Volume: theory against experiment

### C4H14N2O16Se6Zn2 (P-1)
| source | value | notes |
|---|---|---|
| r²SCAN+rVV10 | 10.46 Å³/atom | calculated |
| measured | 10.74 Å³/atom | 293 K, diffraction |

### khibinskite (K2ZrSi2O7)
| source | value | notes |
|---|---|---|
| DFT-r2SCAN | 14.05 Å³/atom | calculated |
| measured | 14.20 Å³/atom | diffraction |

### α-Zn3(PO4)2 (C2/c)
| source | value | notes |
|---|---|---|
| DFT-r2SCAN | 12.86 Å³/atom | calculated |
| DFT-PBEsol | 13.06 Å³/atom | calculated |
| DFT-HSE06 | 13.36 Å³/atom | calculated |
| measured | 12.80 Å³/atom | diffraction |

### β-BaCu4S3
| source | value | notes |
|---|---|---|
| DFT-PBE | 18.3 Å³/atom | calculated |
| r²SCAN+rVV10 | 17.63 Å³/atom | calculated |
| DFT-r2SCAN | 17.95 Å³/atom | calculated |
| measured | 18.24 Å³/atom | diffraction |

### D03 Fe3Si
| source | value | notes |
|---|---|---|
| DFT-r2SCAN | 11.1 Å³/atom | calculated |
| DFT-PBEsol | 10.57 Å³/atom | calculated |
| DFT-PBE | 10.99 Å³/atom | calculated |
| DFT (LDA) | 10.23 Å³/atom | calculated |
| PBE0 | 12.18 Å³/atom | calculated |
| measured | 11.34 Å³/atom | diffraction |
| measured | 11.24 Å³/atom | diffraction |

### C6Cl4O2 (P21/c)
| source | value | notes |
|---|---|---|
| rVV10 | 16.33 Å³/atom | calculated |
| r²SCAN+D3(BJ) | 16.6 Å³/atom | calculated |
| r²SCAN+D4 | 16.7 Å³/atom | calculated |
| SevenNet-l3i5+D3(BJ) (machine-learned potential) | 17.14 Å³/atom | calculated |
| vdW-DF-C09 | 14.89 Å³/atom | calculated |
| measured | 17.01 Å³/atom | 100 K, diffraction |
| measured | 16.71 Å³/atom | 123 K, diffraction |

### TbNi2B2C (I4/mmm)
| source | value | notes |
|---|---|---|
| DFT-PBEsol | 10.48 Å³/atom | calculated |
| DFT-r2SCAN | 10.77 Å³/atom | calculated |
| PET-OMat-S (machine-learned potential) | 10.91 Å³/atom | calculated |
| MACE-MPA-0 (machine-learned potential) | 10.93 Å³/atom | calculated |
| measured | 10.96 Å³/atom | diffraction |

### C16H22N8O (C2)
| source | value | notes |
|---|---|---|
| r²SCAN+rVV10 | 9.09 Å³/atom | calculated |
| measured | 9.67 Å³/atom | 120 K, diffraction |